Simulation summary

Formula, Symmetry, Method, Remark, E_f [eV/atom], experimental value
GaScGe2O7, C2, DFT (LDA), doubtful: it includes the strain energy of another functional's geometry, -2.42, -
Au-Cd compound AuCd, Pnma, DFT-r2SCAN, -, -0.20, AuCd (Pm-3m): formation enthalpy -37.8 kJ/mol
cesium cadmium bismuth bromide CsCdBiBr6, P312, SevenNet-0 (machine-learned potential), -, -1.19, -
indium aluminum gallium antimonide InAlGa2Sb4, Amm2, DFT (LDA), -, -0.12, -
In5AlAs3Sb3, P3m1, WC, doubtful: it includes the strain energy of another functional's geometry, -0.13, -
Mo-Ru compound MoRu3, Pmm2, MS-PBEl, doubtful: it includes the strain energy of another functional's geometry, -0.02, -
calcium magnesium bismuth hydride CaMgBiH, P4/nmm, DFT-r2SCAN, -, -0.64, -
TiSeTe, P63mc, rVV10, -, -0.86, -
Ba-La-Zn-Sn compound BaLaZn2Sn2, P-3m1, DFT-HSE06, -, -0.67, -
HgCd3S2Te2, P3m1, DFT-HSE06, -, -0.52, -
Cu-Zn-Ga compound Cu3ZnGa2, P4/mmm, MACE-MPA-0 (machine-learned potential), -, -0.04, -
yttrium scandium indium nitride YSc2InN4, Cmmm, DFT-HSE06, -, -1.42, -